Q: What does revPBE+D3(BJ) give for Ga₂TeSe (R3m)?
A: The calculated VBM–CBM gap is 0.34 eV.
In the lab, GaTe0.5Se0.5 (alloy, monoclinic, C2/m) shows a band gap of 1.8 eV (nanostructure, photoluminescence).

Q: What does r²SCAN give for a slab cut parallel to the (001) plane of nickel monosilicide (NiSi) (about 14 Å thick, with Co for the outermost Ni)?
A: The calculated VBM–CBM gap is 0.00 eV.

Q: What does DFT-LDA give for a freestanding sheet of rhombohedral molybdenum disulfide (1 layer)?
A: The calculated VBM–CBM gap is 1.82 eV.

Q: What does HSE06@PBE give for a (112̄0)-oriented LiInAsCl surface (R3m) (4.2 Å film)?
A: The calculated VBM–CBM gap is 2.92 eV.

Q: What does HSE06@PBE give for a (010)-oriented ferroelectric sodium nitrite surface (8.1 Å film)?
A: The calculated VBM–CBM gap is 3.74 eV.
In the lab, bulk NaNO2 (Imm2) shows an optical gap of 3.14 eV (single crystal, 298 K, approximate, optical absorption edge).

Q: What does GGA-PBE give for RbCuTiN₂ (P4̄m2)?
A: The calculated VBM–CBM gap is 0.80 eV.

Q: What does DFT-LDA give for a (112̄0)-oriented In₂GaP₃ surface (P3m1) (8.1 Å film)?
A: The calculated VBM–CBM gap is 1.22 eV.

Task: estimate the DFT-LDA result for a (112̄0)-oriented Pb₅S₃SeTe surface (R3m) (8.6 Å film).
Answer: calculated VBM–CBM gap 1.05 eV

Task: estimate the r²SCAN result for a (110)-oriented LaOBiTe₂ surface (P4/nmm) (6.4 Å film).
Answer: calculated VBM–CBM gap 0.00 eV

Q: What does HSE03 give for Li₆Sb₂Se₃S₃ (P1)?
A: The calculated VBM–CBM gap is 2.36 eV.

Q: What does PBE0@PBE give for MgZn₂S₃ (Cc)?
A: The calculated VBM–CBM gap is 4.62 eV.

Task: estimate the HSE06@PBE result for the (100) surface of LiBeAs (P4/nmm) (9.4 Å film).
Answer: calculated VBM–CBM gap 1.70 eV